Calculated properties

MoV2O8 [#31] / r2SCAN+U / atomic volume: 13.2 A^3/atom; vs measured: MoV2O8 (Cmm2): volume 13.18 Å³/atom (diffraction)
TaTiGdO6 [#14] / DFT-r2SCAN / atomic volume: 11.9 A^3/atom
InCsH4 [#62] / DFT-r2SCAN / atomic volume: 21.4 A^3/atom
Ba2Sc3Sn2O2 [I4/mmm] / DFT-r2SCAN / atomic volume: 23.7 A^3/atom
Nb16CrNi7O48 [#5] / r2SCAN+U / atomic volume: 11.2 A^3/atom
GaGe2Si15Te2 [#36] / r2SCAN+D4 / atomic volume: 22.4 A^3/atom
HfZrPd [P4/nmm] / DFT-PBEsol / atomic volume: 19.1 A^3/atom
W2TiN3 [#155] / DFT-r2SCAN / atomic volume: 9.9 A^3/atom
BC2N [Pmm2] / r2SCAN+rVV10 / atomic volume: 5.8 A^3/atom
Al2Tl2Cd2Ti9C5 [#160] / r2SCAN+rVV10 / atomic volume: 14.8 A^3/atom
SnFe3Ge [#166] / DFT-r2SCAN / atomic volume: 15.3 A^3/atom
MoSnO4F2 [#11] / r2SCAN+rVV10 / atomic volume: 12.4 A^3/atom
CaSrNCl [#11] / r2SCAN+rVV10 / atomic volume: 20.7 A^3/atom
Rb2Ni9In8Ga3 [R-3m] / r2SCAN+rVV10 / atomic volume: 19.6 A^3/atom
In6Sb2As3P [#1] / r2SCAN+rVV10 / atomic volume: 29.6 A^3/atom
Ni3In2Sb [P-6m2] / DFT-r2SCAN / atomic volume: 17.1 A^3/atom
SnNiZr half-Heusler / DFT-HSE06 / atomic volume: 18.9 A^3/atom; vs measured: volume 19.04 Å³/atom (diffraction)
WCrMg2O6 [#1] / r2SCAN+U / atomic volume: 10.3 A^3/atom
Zn2MgO3 [#14] / DFT-r2SCAN / atomic volume: 12.4 A^3/atom
MgNiO2 [P4/mmm] / DFT-HSE06 / atomic volume: 9.2 A^3/atom
PdAg2RbCsTe3 [#11] / DFT-r2SCAN / atomic volume: 32.1 A^3/atom
Pt4Zn5Mg3O16 [#10] / DFT-HSE06 / atomic volume: 11.0 A^3/atom
MgLi6Te4 [#137] / DFT-r2SCAN / atomic volume: 25.5 A^3/atom
ZrSc4N5 [#65] / DFT-r2SCAN / atomic volume: 11.5 A^3/atom